| formula | symmetry | system | method | remark | result | measured |
|---|---|---|---|---|---|---|
| BaCa₂O₃ | P-3m1 | - | diffusion Monte Carlo on cohesion (with LDA's fixed nodes) | - | DMC cohesive energy 5.26 eV/atom | - |
| Ca₂ZnN | Cmcm | - | r2SCAN meta-GGA | - | ρ_calc 3.25 g/cm3; energy above the convex hull of competing phases 62 meV atom⁻¹; cohesion energy 3.27 eV/atom; D(EF) 0.35 per eV per atom | - |
| tetragonal dimanganese boride | - | - | r2SCAN meta-GGA | - | ρ_calc 7.30 g/cm3; energy above the convex hull of competing phases 40 meV atom⁻¹; cohesion energy 4.49 eV/atom; D(EF) 0.30 per eV per atom | density = 7.2 g/cm³ (CuAl2 type, directly measured, not X-ray, direct density measurement) |
| HfPdH | P4/nmm | - | r2SCAN meta-GGA | - | magnetization M 0.00 μ_B/atom | - |
| NaP₄N₇ | C2/c | - | r2SCAN meta-GGA | - | formation energy per atom -0.61 eV/atom | - |
| S (elemental sulfur) | R-3 | - | AFQMC on cohesion (against r2SCAN+rVV10) | - | change in cohesive energy on going from DFT to auxiliary-field QMC -0.04 eV/atom | - |
| NaSCN (sodium sulfocyanate) | Pnma | (100) surface plane | r2SCAN meta-GGA | - | γ_surf 0.16 J/m2 | - |
| Zr₃CuN | Cmcm | - | r2SCAN meta-GGA | - | formation energy per atom -0.95 eV/atom | - |
| B11 TiAu | P4/nmm | - | r2SCAN meta-GGA | - | shear elastic modulus 68.5 GPa; Young's modulus E 179 GPa | - |
| MgMnCo₄ | F-43m | - | r2SCAN meta-GGA | - | maximum atomic magnetic moment μ_max 3.81 Bohr magnetons; magnetization 1.64 T; magnitude of the spin polarization at the Fermi level 58 %; ferromagnetic stabilization energy relative to the lowest competing magnetic order 155 meV per magnetic atom | - |
| HoMoB4 | Pbam | - | HSE06 hybrid DFT | 4f levels left out | calculated band gap 0.51 eV | - |
| SbSiSe₃ | R-3 | - | diffusion Monte Carlo on cohesion (with LDA's fixed nodes, against r2SCAN+rVV10) | - | DMC correction to E_coh -0.22 eV/atom | - |
| Mg3Ni | P42/mnm | (110) surface, no spin | r2SCAN meta-GGA | - | γ_surf 1.05 J/m2 | - |
| BaMnGeS₄ | Fdd2 | - | r2SCAN+rVV10 | - | ρ_calc 3.63 g/cm3; energy above the convex hull of competing phases -8 meV atom⁻¹; cohesion energy 4.44 eV/atom | - |
| Na3Ca3AlAs4 | P63mc | - | r2SCAN meta-GGA | - | magnetization M 0.00 μ_B/atom | - |
| NbMnSi | P-62m | - | revTPSS | - | volume 13.7 Å3/atom | volume = 14.07 Å³/atom (diffraction) |
| Ti₂TaSi₂ | P4/mbm | - | r2SCAN meta-GGA | - | shear elastic modulus 118 GPa; Young's modulus E 288 GPa | - |
| wurtsalt ZnZrN₂ | - | - | r2SCAN meta-GGA | - | shear elastic modulus 89 GPa; Young's modulus E 231 GPa | - |
| Th₃TlC₂ | P6₃/mmc | - | DFT (PBEsol) | - | bulk modulus B 88 GPa | - |
| Ti2GaN | P63/mmc | - | DFT (PBEsol) | - | magnetization M 0.00 μ_B/atom | - |
| ZrSe3 | P21/m | - | diffusion Monte Carlo on cohesion (with LDA's fixed nodes) | - | DMC cohesive energy 4.68 eV/atom | - |
| YGa₃S₆ | R-3 | - | HSE06, with r2SCAN's spin-orbit correction | - | calculated band gap Eg in the photovoltaic cell 2.23 eV | - |
| MnFe₄(100) surface | Fmmm | - | r2SCAN meta-GGA | - | γ_surf 1.99 J/m2 | - |
| Ti4CuN2 | Cmcm | - | r2SCAN meta-GGA | - | formation energy per atom -1.25 eV/atom | - |